Calculated properties

According to GGA-PBE, CsNaCl2 [R-3m, #166] has an average volume per atom of 32.5 A^3/atom.
According to r²SCAN, beta-ditantalum hydride has an average volume per atom of 12.9 A^3/atom.
At the HSE06, on r2SCAN+rVV10's cells level, Cs$_2$Se (cesium selenide) [Fm-3m] shows a pressure derivative of the HSE06 energy gap of 142.3 meV per GPa.
According to r2SCAN+rVV10, BiYNa$_2$S$_4$ [C2] has a mass density of 4.36 g/cm^3, a decomposition energy ΔE$_d$ (compound minus competing phases) of 29 meV/atom and a crystal binding energy relative to isolated atoms of 4.17 eV/atom.
At the r2SCAN+rVV10 level, RbLi4Br5 [Cc] shows a mass density of 3.06 g/cm^3, a decomposition energy ΔE$_d$ (compound minus competing phases) of 55 meV/atom and a crystal binding energy relative to isolated atoms of 3.21 eV/atom.
At the HSE06 level, YTlTe$_2$ [R-3m] shows a calculated minimum direct band gap of 1.92 eV.
According to r²SCAN, Na2SrCo(PO4)2 [P21/c] has an average volume per atom of 11.6 A^3/atom.
According to r²SCAN, LaPtSb [F-43m] has a −ΔE$_{rxn}$ for N$_2$ uptake of 0.63 eV per molecule and a N$_2$ mass uptake (step 1) of 3.1 %.
At the HSE06 level, Ag4AuSbTe4 [Cmc21] shows a calculated E$_{gap}$ of 0.48 eV.
According to G0W0 from r2SCAN, MoMgBa$_2$O$_6$ [R-3m] has a minimum direct G0W0 band gap (r2SCAN starting point) of 4.03 eV and a lowest direct bandgap relative to the fundamental bandgap (one-shot GW from r2SCAN) of 0.00 eV. In experiments on MoMgBa2O6 (Fm-3m), the band gap is 2.7 eV (powder, diffuse reflectance).
According to HSE06, NaRbSiF$_6$ [P4$_2$/mmc] has a calculated minimum direct band gap of 9.57 eV.
At the r²SCAN level, Zn$_4$KP$_3$ [P4/mmm] shows an average volume per atom of 20.0 A^3/atom. As measured, Zn4KP3 (R-3m) has a volume of 20.19 Å³/atom (200 K, diffraction).
According to GGA-PBE, Al$_3$Sc$_3$LiSi$_2$ [P-62m] has an average volume per atom of 17.2 A^3/atom.
At the r²SCAN level, Ba2Zr5O9 [P4/mmm] shows a magnetic moment of 0.00 μ_B/atom.
At the r²SCAN level, Na3OsN3 [Cmc21] shows a mass density of 4.81 g/cm^3, a crystal binding energy relative to isolated atoms of 3.76 eV/atom and a total DOS at the Fermi energy of 0.067 per eV per atom.
At the r²SCAN level, Cu$_2$ThLiP$_2$ [P-3m1] shows a B$_0$ of 62 GPa.